With HSE06, we obtain for MgCd4S5 (space group R3m) (-2.4% biaxial strain in the (11-20) plane) (remark: without LO-TO splitting) a top zone-centre optical mode of 384 cm-1. With PBEsol, we obtain for CaCrF₆In (space group P312, no. 149) (lattice fixed to that of CaInVF₆) (remark: without LO-TO splitting) a top zone-centre optical mode of 492 cm-1. With r²SCAN, we obtain for AgBa₂Br₆Rb (space group R3, no. 146) (remark: without LO-TO splitting) a top zone-centre optical mode of 134 cm-1. With PBEsol, we obtain for La3AgAl3Ge2 (space group P-62m) (remark: without LO-TO splitting) a top zone-centre optical mode of 258 cm-1. With r²SCAN, we obtain for Al6PAs5 (space group C222) (+1.5% biaxial strain in the (001) plane) (remark: without LO-TO splitting) a top zone-centre optical mode of 418 cm-1. With optB88-vdW, we obtain for PtS₂SnTe₂ (space group P2/m, no. 10) (under uniaxial strain of -3.6% in the [100] direction, other dimensions fixed) (remark: without LO-TO splitting) a top zone-centre optical mode of 288 cm-1. With HISS, we obtain for PdTa (space group P4/nmm, no. 129) (+0.8% uniaxial deformation along [100]) (remark: without LO-TO splitting) a top zone-centre optical mode of 211 cm-1. Calculations on In₂Na₂Se₃Te (space group C2, no. 5) (lattice fixed to that of Ag₂In₂TeSe₃) with PBEsol (remark: without LO-TO splitting) yield a top zone-centre optical mode of 243 cm-1. Calculations on SrCaIr4Ge4 (space group Cmmm) (+1% biaxial strain in the (001) plane) with PBEsol (remark: without LO-TO splitting) yield a top zone-centre optical mode of 260 cm-1. With r²SCAN, we obtain for Ir2NiGa (space group P4/mmm) (remark: without LO-TO splitting) a top zone-centre optical mode of 253 cm-1. Calculations on BaBrHO (space group P6₃mc, no. 186) (lattice fixed to that of SrHOBr) with vdW-DF2 (remark: without LO-TO splitting) yield a top zone-centre optical mode of 3508 cm-1. Calculations on Al₃GaN₅Y (space group Imm2, no. 44) with PET-OMat-S (machine-learned potential) (remark: without LO-TO splitting) yield a top zone-centre optical mode of 765 cm-1. Calculations on AlO₆ScY₂ (space group R3̄, no. 148) with r²SCAN (remark: without LO-TO splitting) yield a top zone-centre optical mode of 730 cm-1. Calculations on BaIrAsO6 (space group P312) with SOGGA (remark: without LO-TO splitting) yield a top zone-centre optical mode of 708 cm-1. Calculations on magnesium carbonate (space group P321, no. 150) (+2% uniaxial deformation along [0001]) with r²SCAN (remark: without LO-TO splitting) yield a top zone-centre optical mode of 1463 cm-1. When unstrained MgCO3 (R-3c) is measured, the highest zone-centre phonon is 1446 cm⁻¹ (single crystal, Raman). Calculations on AgCu₂Mg (space group I4̄m2, no. 119) with EAM (force field) (remark: without LO-TO splitting) yield a top zone-centre optical mode of 324 cm-1. With HSE06, we obtain for Ta2CrIr (space group P4/mmm) (remark: without LO-TO splitting) a top zone-centre optical mode of 298 cm-1. Calculations on V5Mo2 (space group I4/mmm) (at 5 GPa) with r²SCAN (remark: without LO-TO splitting) yield a top zone-centre optical mode of 302 cm-1. Calculations on half-Heusler MgPtSb with PET-OMAD-S (machine-learned potential) (remark: without LO-TO splitting) yield a top zone-centre optical mode of 239 cm-1. Calculations on Ca₂CuNPt (space group P4/mmm, no. 123) with HSE06 (remark: without LO-TO splitting) yield a top zone-centre optical mode of 686 cm-1. With rVV10, we obtain for CCl2F2 (space group Fdd2) (at 1.5 GPa) (remark: without LO-TO splitting) a top zone-centre optical mode of 1027 cm-1. Calculations on Ni4AgSb (space group C2/m) with HSE06 (remark: without LO-TO splitting) yield a top zone-centre optical mode of 240 cm-1. Calculations on CdPO2Cl (space group P21/m) with PBEsol (remark: without LO-TO splitting) yield a top zone-centre optical mode of 804 cm-1. With HSE06, we obtain for copper chromium diselenide (space group R3m, no. 160) (at 15 GPa) (remark: without LO-TO splitting) a top zone-centre optical mode of 355 cm-1. Calculations on Cu4AgIn (space group C2/m) (on the lattice of Au4AgIn) with HSE06 (remark: without LO-TO splitting) yield a top zone-centre optical mode of 115 cm-1. Calculations on ordered AlAs₀.₂Sb₀.₈ (space group R3m, no. 160) (at 6 GPa) with GAM (remark: without LO-TO splitting) yield a top zone-centre optical mode of 360 cm-1. Calculations on Cu2ZnGeTe4 (space group I-4) (+2% uniaxial strain along [100]) with SevenNet-l3i5 (machine-learned potential) (remark: without LO-TO splitting) yield a top zone-centre optical mode of 208 cm-1. Calculations on C₂LaNY₂ (space group P3̄m1, no. 164) ((0001) in-plane biaxial strain of -2%) with PET-OMAD-S (machine-learned potential) (remark: without LO-TO splitting) yield a top zone-centre optical mode of 466 cm-1. Calculations on Al₄CdMgO₈ (space group F4̄3m, no. 216) with PET-MAD-S 1.6 (machine-learned potential) (remark: without LO-TO splitting) yield a top zone-centre optical mode of 818 cm-1. Calculations on Ti6Al2C (space group P4/mmm) with HSE06 (remark: without LO-TO splitting) yield a top zone-centre optical mode of 713 cm-1. With MACE-MPA-0 (machine-learned potential), we obtain for PdV₅ (space group Cmmm, no. 65) (remark: without LO-TO splitting) a top zone-centre optical mode of 249 cm-1. Calculations on Pb₃SSnTe₃ (space group R3m, no. 160) (under uniaxial strain of +2% in the [0001] direction, other dimensions fixed) with HSE06 (remark: without LO-TO splitting) yield a top zone-centre optical mode of 184 cm-1.